Q: What does DFT (PBEsol) give for C3 Lu2 N6 (C2/m, monoclinic)?
A: The volume is 12 Å³ per atom.
Experiment gives C3 Lu2 N6 (R32) a volume of 15.16 Å³/atom (293 K, diffraction).

Q: What does DFT-LDA give for Si7 Sn3 (I-4m2, tetragonal) (at 1.5 GPa)?
A: The calculated band gap is 0.0 eV.

Task: estimate the HSE06 hybrid DFT result for Ge1 Si3 Ta2 (Cm, monoclinic).
Answer: density of states within about 0.2 eV of the Fermi level 0.229 states/eV per atom

Task: estimate the r2SCAN meta-GGA result for TaCoGe (P4/nmm) (+1.5% uniaxial strain along [001]) (remark: without LO-TO splitting).
Answer: highest zone-center phonon frequency 325 cm⁻¹

Q: What does PET-MAD-S 1.6 (machine-learned potential) give for Al3 As5 B2 (Imm2, orthorhombic) (remark: without LO-TO splitting)?
A: The highest zone-center phonon frequency is 595 cm⁻¹.

Task: estimate the r2SCAN meta-GGA result for Au1 In2 Ir1 (Pmmm, orthorhombic).
Answer: volume 18 Å³ per atom

Task: estimate the DFT (PBEsol) result for scheelite-type scandium orthovanadate (I4₁/a, tetragonal) ((001)-plane biaxial strain: +0.75%).
Answer: energy relative to the unstrained cell 1.205 meV/atom and mean in-plane stress, positive in tension 2.466 GPa

Task: estimate the DD-PBE0 result for SnPt2S4Se2 (P3m1) (+3% uniaxial strain along [1-100]).
Answer: calculated band gap 0.6 eV

Task: estimate the r2SCAN meta-GGA result for C1 Ge3 Pb1 Si3 (Amm2, orthorhombic) (+2.25% equibiaxial strain in (010), other strain components zero).
Answer: mean distance to the nearest neighbour 2.268 Å, shortest distance from Si to its first shell of neighbours 1.961 Å and longest distance from Si to its first shell of neighbours 2.184 Å

Q: What does MACE-MPA-0 (machine-learned potential) give for Ba2 Nb1 O6 Sn1 (Fm-3m, cubic)?
A: The volume is 15 Å³ per atom.

Q: What does HSE06 hybrid DFT give for Bi1 Ca2 Rb2 Sb1 (P4mm, tetragonal) ([100] axis strained uniaxially by -1.5%)?
A: The calculated smallest direct gap is 1.834 eV.

Task: estimate the PET-OMat-S (machine-learned potential) result for Mg2 Sn1 Te4 Tl2 (C2/m, monoclinic).
Answer: volume 34 Å³ per atom

Q: What does DFT (PBEsol) give for PoO2 (Fm-3m) (+2% biaxial strain in the (001) plane)?
A: The calculated smallest direct gap is 2.291 eV.

Q: What does r²SCAN0+SOC give for MgBe7S5Se3 (P3m1)?
A: The volume is 16 Å³ per atom.

Q: What does HSE12 give for Cu1 In1 Sn1 (P4₂/mmc, tetragonal) (remark: doubtful: it includes the strain energy of another functional's geometry)?
A: The energy relative to the F-43m structure is 11.16 meV/atom.

Q: What does DFT (PBEsol) give for Ga1 H1 P1 Rb1 (P6₃mc, hexagonal)?
A: The formation energy is -0.4 eV per atom.

Task: estimate the DFT (PBEsol) result for Hf1 Sc2 Zn1 (P4/mmm, tetragonal).
Answer: resistivity at 300 K 80 μΩ cm

Q: What does r2SCAN meta-GGA give for α-anhydrous cadmium sulfate (at 2 GPa)?
A: The elastic Debye temperature is 378.2 K.

Task: estimate the HISS result for Ag1 Pd1 Sr2 (P4/mmm, tetragonal) (remark: without LO-TO splitting).
Answer: highest zone-center phonon frequency 138 cm⁻¹

Q: What does DFT (PBEsol) give for Hg1 Te4 Zn3 (R3m, rhombohedral)?
A: The formation energy is -0.3 eV per atom.

Task: estimate the rVV10 result for Bi₂Se₃ (dibismuth triselenide) (P-3m1, trigonal).
Answer: lowest optical phonon at the zone centre (negative if imaginary) 39.36 cm⁻¹

Task: estimate the r²SCAN+SOC result for Ag1 La1 Sn1 (P6₃/mmc, hexagonal).
Answer: calculated band gap 0.0 eV

Task: estimate the DFT (PBEsol) result for Au3 Ru1 (Pm-3m, cubic).
Answer: bulk modulus 203 GPa

Task: estimate the DFT (PBEsol) result for Cu2 V3 (I4/mmm, tetragonal).
Answer: volume 12 Å³ per atom

Q: What does PET-OMat-S (machine-learned potential) give for MgCd4Te2Se3 (P1)?
A: The bulk modulus is 40 GPa.

Task: estimate the WC result for lonsdaleite elemental silicon ([0001] axis strained uniaxially by +1%).
Answer: calculated smallest direct gap 1.060 eV
Experimentally, unstrained Si (phase not stated) has a smallest direct gap of 3.4 eV (4 K).

Task: estimate the optB88-vdW result for As1 Bi3 P2 (Cm, monoclinic).
Answer: formation energy 0.1 eV per atom

Q: What does DFT (PBEsol) give for Mo1 Nb2 Ta1 W2 (Cmmm, orthorhombic)?
A: The lowest optical phonon at the zone centre (negative if imaginary) is 62.44 cm⁻¹.

Q: What does r2SCAN meta-GGA give for As1 Mg1 P1 Si1 (I2₁2₁2₁, orthorhombic)?
A: The longitudinal speed of sound in a polycrystal is 6.337 km/s, the transverse speed of sound in a polycrystal is 3.442 km/s and the elastic Debye temperature is 407.9 K.

Q: What does DSH give for Hf1 Mg2 N4 Zr1 (P2/m, monoclinic) ((010)-plane biaxial strain: +2.4%)?
A: The calculated smallest direct gap is 2.207 eV.

Q: What does DFT (PBEsol) give for Ba2RuInO6 (Fm-3m) (+1% biaxial strain in the (111) plane) (remark: not the ground state)?
A: The net magnetic moment is 0.3 μB per atom.

Q: What does DD-r²SCANH give for Mg5 O6 Zn1 (P-4m2, tetragonal) (at 1.5 GPa)?
A: The calculated band gap is 5.9 eV.